Simulation summary

formula, symmetry, case, method, result, experiment
TiNi2Zn, "Fm-3m, #225", -, DFT (r2SCAN), mass density 7.80 g/cm3; formation energy ΔE_cp relative to the most competing phases -16 meV/atom; cohesion energy 4.28 eV atom⁻¹; DOS(E_F) 0.66 per eV per atom, -
Sr(NH3)2Te, "Fddd, #70", -, r²SCAN+rVV10, magnetic moment per atom 0.0 μB/atom, -
GaAl2As3, "Imm2, #44", temperature: 300, Boltzmann equation in r²SCAN, "avg. lattice thermal conductivity (LTC) at 300 K with the r2SCAN meta-GGA 45.1 W/m-K; minimum principal component of κ_ph(300 K) from the BTE at the r²SCAN level 42.87 W/m-K; κ_L,max/κ_L,min at 300 K (r2SCAN, BTE) 1.14; r2SCAN Boltzmann-equation mean phonon linewidth relative to frequency at 300 K 0.33 %; wave-like tunneling fraction of the lattice thermal conductivity at 300 K from the Boltzmann transport equation with r2SCAN 0.26 %", -
palmierite-type Ba3Nb2O8, "R-3m, #166", -, DFT (r2SCAN), magnetic moment per atom 0.0 μB/atom, -
MgIn4Se7(001) surface, "P2_1, #4", -, DFT (r2SCAN), surface energy 0.4 J m⁻², -
KFeO2, Pbca, -, r²SCAN+U, G-modulus 26 GPa; modulus of elasticity 69 GPa, -
CuSbTeSe, "Pnma, #62", temperature: 300, r²SCAN+rVV10, "maximum directional lattice thermal conductivity at 300 K from the Boltzmann transport equation with r2SCAN 1.75 W/m-K; isotopically pure average lattice thermal conductivity at 300 K (r2SCAN, BTE) 1.02 W/m-K; Γ_4ph/Γ_total of heat-carrying phonons at 300 K (r2SCAN, BTE) 18.3 %; phonon mean-free-path at a normalised accumulated thermal conductivity of 0.5 at 300 K (Peierls–Boltzmann equation, r²SCAN) 11.1 nm; lattice thermal conductivity κ_a at 300 K from r2SCAN BTE calculations 0.80 W/m-K; phonon thermal conductivity along b at 300 K from r²SCAN Boltzmann transport calculations 1.75 W/m-K", -
Mg15Ti2O14NF4, "P-3m1, #164", -, "r²SCAN, from the Fermi surface", average plasma frequency ω_p 2.05 eV, -
PtAuTe4, "P-3m1, #164", no spin, r²SCAN+rVV10, mass density 9.85 g/cm3; cohesion energy 3.56 eV atom⁻¹; DOS(E_F) 0.518 per eV per atom, -
Hf2Te3, "R-3, #148", -, r²SCAN+rVV10, transport spin polarisation P_t (negative for minority spin) 0.00 %; v_F (rms) 4.59 10⁵ m/s; ħω_p (minimum over directions) 0.78 eV; ρλ 32.0 10⁻¹⁶ Ω m²; ρλ figure of merit along the optimum axis 22.1 10⁻¹⁶ Ω m²; ρλ figure of merit along the least favorable axis 300.9 10⁻¹⁶ Ω m², -
MgGeAs2, I-42d, -, hybrid DFT (HSE06), theoretical minimum direct energy gap 1.51 eV, -
Tl3GeTe3, "R-3, #148", -, r²SCAN+rVV10, E_form -0.3 eV atom⁻¹, -
Gd3Co8, "Im-3m, #229", -, "a learned potential, at 300 K with vibrations, on a structure that the potential relaxed and DFT didn't", vibrationally corrected equilibrium volume at 300 K (machine learning interatomic potential) 15.49 A^3/atom, -
NdGd3Ge4O14, "R-3m, #166", -, DFT (r2SCAN), G-modulus 114 GPa; modulus of elasticity 289 GPa, -
Cd3ZnTe4, I-42m, -, "PBEsol, with HSE06's band energies", "acoustic phonon contribution to electron resistivity (to the nearest 5%) 0.00 %; electron momentum relaxation time 95 fs; best-axis electron mobility from a full-matrix-element calculation 1500 cm2/V·s; magnitude of the Seebeck coefficient at an electron concentration of 10¹⁸ cm⁻³ in that model 200 uV/K; HSE06 electron DOS effective mass 0.11 mₑ; relative contribution of acoustic modes to the resistivity of holes, to the nearest 5% 5 %", -
ZnInNS, "R3m, #160", -, r²SCAN+rVV10, mass density 5.46 g/cm3; formation energy ΔE_cp relative to the most competing phases 39 meV/atom; cohesion energy 3.57 eV atom⁻¹, -
half-Heusler TaCoSn, F-43m, temperature: 300, r²SCAN+rVV10, lattice thermal conductivity κ_L in the c direction at 300 K from the phonon BTE with the r2SCAN functional 24.61 W/m-K, "thermal conductivity 5.7 W/(m K) (300 K, less the electrons' part)"
HgGa2SiAs4, I-4, -, hybrid DFT (HSE06), theoretical minimum direct energy gap 0.60 eV, -
PbTiS3, "Pnma, #62", -, hybrid DFT (HSE06), theoretical minimum direct energy gap 1.25 eV, -
MgIn2SiP4, "I-4, #82", -, r²SCAN+rVV10, E_form -0.4 eV atom⁻¹, -
Ca2PtInGaAs3, "P-3m1, #164", -, r²SCAN+rVV10, mass density 6.02 g/cm3; formation energy ΔE_cp relative to the most competing phases 83 meV/atom; cohesion energy 4.05 eV atom⁻¹; DOS(E_F) 0.26 per eV per atom, -
gadolinium metaborate, "C2/m, #12", -, DFT (r2SCAN), magnetic moment per atom 0.0 μB/atom, -
Cs2TlP7, "Cm, #8", -, r²SCAN+rVV10, average volume per atom 30 A^3/atom, -
LiMg4Pd4GeSb3, "R3m, #160", "wavelength: 633, thickness: 10", "PBEsol, for the best-conducting or the mean polarisation", lowest plasmon resonance energy (max-conductivity or avg. polarization) 1.90 eV, -